[PBEsol] K4OI2 [I4/mmm]: calculated bandgap = 1.30 eV
[HSE06] Pt2Mo-type MoNi2 [Immm], -3% biaxial strain in the (001) plane: calculated bandgap = 0.00 eV
[HISS+SOC] ZrGe [F-43m]: calculated bandgap = 0.66 eV [experimental value: ZrGe (Pnma): band gap 0 eV (metallic, no gap)]
[HSE06] TiAg3LiSe2S2 [Cmm2]: calculated bandgap = 2.24 eV
[RS-DDH] CuBa2O2F [R-3m], under biaxial strain of +2% in the (0001) plane, other dimensions fixed: calculated bandgap = 4.83 eV
[HSE06] Sn2Si5Ge [Pm]: calculated bandgap = 0.62 eV
[GW (G0W0 from PBEsol)] NbRu2In [Fm-3m]: calculated bandgap = 0.00 eV
[r2SCAN+rVV10] BeMgCd4S2Se4 [Cm]: calculated bandgap = 1.49 eV
[r2SCAN+D3(BJ)] LiC2HO2 [P-1], +1.5% uniaxial strain along [100]: calculated bandgap = 3.64 eV
[HSE06] Pt2Hf3SSe9 [P3m1]: calculated bandgap = 0.75 eV
[r2SCAN] Nb10SnPb [C2/m], -1.5% uniaxial strain along [100]: calculated bandgap = 0.00 eV
[DD-RSH-CAM] InScS3 [P21/m], +0.75% strain applied along the [010] axis: calculated bandgap = 3.37 eV
[HSE06] HfW2Si2C5 [R3m]: calculated bandgap = 0.00 eV
[HSE06] SnGaYAg [Pmmm]: calculated bandgap = 0.00 eV
[r2SCAN+D3(BJ)-ATM+SOC] GaZr2N [C2/m]: calculated bandgap = 0.00 eV
[HSE06] YAsTe [P4/nmm], at 4.5 gigapascals: calculated bandgap = 0.00 eV
[HSEsol] ZrS2 [P63mc]: calculated bandgap = 1.71 eV [experimental value: ZrS2 (P-3m1): band gap 1.78 eV (single crystal, optical absorption)]
[r2SCAN] V2PtSi2 [P4/mbm], constrained to the PtNi2Si2 lattice: calculated bandgap = 0.00 eV
[HSE06] RuTi [Pnma]: calculated bandgap = 0.00 eV [experimental value: RuTi (B2, Pm-3m): band gap 0 eV (a metal, no gap)]
[rMS-RPBEl] BiAgSr [P-6m2]: calculated bandgap = 0.00 eV
[HSE06] Sc2CS [I-42d]: calculated bandgap = 1.92 eV
[r2SCAN+rVV10] TaNa3S2Se2 [Fmm2]: calculated bandgap = 2.16 eV
[LDA] AlBP2 [P-4m2], at 8 gigapascals: calculated bandgap = 0.24 eV
[r2SCAN+SOC] SnPbSSe [R3m], at 1 gigapascals (remark: doubtful: the gap is so narrow that the bands may be crossed or inverted): calculated bandgap = 0.04 eV